compound, space group, system, experiment, theory, remark, result
monoclinic HfPtS2Se2, Pm, "2D form, 1L", -, HSE06@PBE, doubtful, valence band maximum below the vacuum level 6.2 eV
monoclinic WMoTe4, Cm, "2D form, 2-layer-thick film", -, PBE+D3(BJ), -, theoretical VBM–CBM gap 1.0 eV
MoReS4, -, "neutral molybdenum vacancy in a sheet, 36-atom simulation cell, with respect to the elemental phases", -, GGA-PBE, doubtful: it includes the strain energy of another functional's geometry, defect formation energy 1.9 eV
Nb, Im-3m, "(111) surface, 17.9 Å film", "Nb (Im-3m): mean surface energy 2.1 J/m² (high temperature, printed temperature unit doubtful)", EAM (force field), -, surface energy 2.5 J/m²
monoclinic PtCu3, C2/m, -, PtCu3 (Pm-3m): formation enthalpy -43.2 kJ/mol, GGA-PBEsol, -, formation energy -0.1 eV/atom
KNaPd4O6, R3m, -, -, MACE-MPA-0 (machine-learned potential), -, compression modulus 46 GPa
orthorhombic WMoSe4, Pmma, -, -, LDA, doubtful, effective mass of electrons 0.67 m_0
HfGe2SiO8, Pmmm, -, -, GGA-PBE, doubtful: it includes the strain energy of another functional's geometry, formation energy -2.1 eV/atom
MnP-type WP, Pnma, -, -, SevenNet-l3i5 (machine-learned potential), -, formation energy -0.4 eV/atom
chalcopyrite InGaP2, -, -, "Ga0.5In0.5P (alloy, F-43m): band gap 1.9 eV (298 K, direct, random alloy (disordered Ga/In))", GGA-PBE, -, theoretical minimum direct band gap 1.205 eV
(110)-oriented B2 nickel monoaluminide surface, Pm-3m, thickness t = 10.1 Å, -, GGA-PBE, -, N(E) within ~0.2 eV of EF 0.496 states/eV per atom
monoclinic Ga2AlN2P, Cm, "neutral antisite phosphorus on the aluminum sublattice (3-fold site), calculated in a cell of 24 atoms", -, HSE, -, theoretical max. energy gap near EF 0.417 eV; theoretical E_gap (HOMO-LUMO) 0.417 eV
(001)-oriented epsilon-dititanium nitride surface, -, thickness t = 9.1 Å, -, r²SCAN, -, surface energy 2.9 J/m²
monoclinic Au3Cd2, C2/m, -, -, GGA-PBEsol, -, formation energy -0.2 eV/atom
orthorhombic CuAl7, Pmmm, -, -, EAM (force field), -, average volume per atom 16 Å³ per atom
(0001)-oriented hexagonal Cu3Sn surface, P6_3/mmc, thickness t = 6.3 Å, -, GGA-PBEsol, "doubtful: the k-mesh, or the interpolation on it, may be too coarse", work function φ 4.7 eV
rhombohedral MgMnO3, R-3, "neutral antisite magnesium on the manganese sublattice, calculated in a cell of 40 atoms", -, GGA-PBEsol, "doubtful: the moment doesn't fit the electron count, so bands are partly filled on this k-mesh", net spin magnetization integrated over the cell 1.143 μ_B; largest local magnetic moment (spin contribution) 2.623 μ_B
IrCuAl2, -, "(110) film, about 8 Å thick, with Co for the outermost Al", -, GGA-PBEsol, -, net magnetization 0.5 Bohr magnetons per atom
fcc iridium, Fm-3m, -, "Ir (Fm-3m): product of resistivity and mean free path 3.8 10⁻¹⁶ Ω m² (film, 295 K, by Fuchs' model, Fuchs-Sondheimer fit of resistivity against thickness)", GGA-PBE, -, N(E) within ~0.4 eV of EF 1.000 states/eV per atom; directionally averaged bare plasma frequency 10.46 eV; direction-averaged ρλ 3.720 10⁻¹⁶ Ω m²
SnSiGe2, C2/m, "(100) surface, 20.5 Å film, hydrogen-capped", -, GGA-PBE, -, surface energy referenced to the bulk and molecular H2 0.281 J/m²
monoclinic W2S3Se, Cm, -, -, rev-vdW-DF2, -, theoretical minimum direct band gap 1.585 eV
rhombohedral TaSTe, R3m, "2D form, 3-layer-thick film", -, LDA, -, N(E) within ~0.2 eV of EF 0.738 states/eV per atom
rhombohedral CoAl (cobalt aluminide), R-3m, "(11-20) slab, thickness t = 5.4 Å", -, GGA-PBEsol, -, net magnetization 0.4 Bohr magnetons per atom
(110)-oriented tetragonal NiCuAl2 surface, P4/mmm, thickness t = 4.1 Å, -, GGA-PBE, -, N(E) within ~0.2 eV of EF 0.367 states/eV per atom
monoclinic ScCu3In2O6, C2/m, "neutral interstitial hydrogen atom, 36-atom simulation cell, with respect to the elemental phases", -, GGA-PBEsol, -, defect formation energy 0.7 eV
monoclinic In2Ga4P3As3, Cm, -, -, PBEsol0, -, theoretical VBM–CBM gap 1.9 eV
(001)-oriented pyrite-type copper diselenide surface, -, thickness t = 12.1 Å, -, LDA, -, N(E) within ~0.2 eV of EF 0.561 states/eV per atom
InGa2Al3N6, Cm, -, -, GGA-PBE, -, a 11.92 angstrom; cell parameter along the b axis 3.221 angstrom; c-axis length 7.659 angstrom
LaTiSi2, Pmc21, -, -, PET-MAD-S 1.6 (machine-learned potential), -, compression modulus 75 GPa
rhombohedral Ga2TeSe, R3m, "2D form, 1L", -, r2SCAN+rVV10, doubtful, valence band maximum below the vacuum level 5.7 eV
rhombohedral Zr2Pt2GeSi, R3m, -, -, GGA-PBE, -, formation energy -1.0 eV/atom
WSe2 (tungsten diselenide), -, "substitutional molybdenum impurity at the tungsten site in a sheet, substitution level 1/12", -, HSE, -, conduction band minimum below the vacuum level 3.4 eV